Computed values

Q: What does HSEsol give for Li2CaGeSe4 (space group I-4)?
A: The average volume per atom is 26.1 A^3/atom.

Task: estimate the DFT-r2SCAN result for Ba7In2Se6F8 (space group #12).
Answer: calculated smallest direct gap 1.70 eV

Task: estimate the r2SCAN+U result for Li2NiF5 (space group #8).
Answer: average volume per atom 10.2 A^3/atom

Task: estimate the DFT-HSE06 result for CsNaZrF6 (space group Cmc21).
Answer: calculated bandgap energy 9.21 eV

Task: estimate the DFT-PBE result for Rb4PtCrSe4 (space group #4).
Answer: average volume per atom 31.8 A^3/atom

Q: What does DFT-r2SCAN give for Eu3AuO6 (space group #2)?
A: The average volume per atom is 14.3 A^3/atom.
As measured, Eu3AuO6 (P-1) has a volume of 14.30 Å³/atom (diffraction).

Q: What does DFT-HSE06 give for BaCa3Se4 (space group P-6m2)?
A: The calculated smallest direct gap is 2.89 eV.

Q: What does DFT-r2SCAN give for Na3CoAl2O6 (space group #12)?
A: The calculated smallest direct gap is 2.55 eV.

Q: What does DFT-HSE06 give for HfTeO5 (space group #2)?
A: The calculated bandgap energy is 4.42 eV.

Task: estimate the optB86b-vdW result for OH2BrCl3 (space group #8).
Answer: net magnetization 0.00 μ_B/atom

Q: What does DFT-r2SCAN give for LiTa2C3 (space group #12)?
A: The net magnetization is 0.00 μ_B/atom.

Q: What does DFT-r2SCAN give for CsCdSbSe3 (space group Ama2)?
A: The net magnetization is 0.00 μ_B/atom.

Q: What does r2SCAN+rVV10 give for RhPdAg2Cd4 (space group #99)?
A: The modulus of elasticity in shear is 24 GPa and the elastic modulus is 68 GPa.

Q: What does r2SCAN+U fit to orders, Monte Carlo give for Mn2F5 (space group #5)?
A: The Néel point from a spin-model fit to magnetic orders is 174 K.
In experiments on Mn2F5 (phase not stated), the Néel temperature is 54 K (magnetic measurements).

Task: estimate the DFT-r2SCAN result for CuNi3O6 (space group #146).
Answer: largest atom-resolved magnetic moment 1.33 μB, saturation magnetisation μ_0M_s 0.13 T, unsigned degree of spin polarisation at EF 100 % and E(lowest non-FM order) − E(FM) -24 meV per magnetic atom

Q: What does DFT-HSE06 give for Na2SrSbH (space group P4/mmm)?
A: The average volume per atom is 23.9 A^3/atom.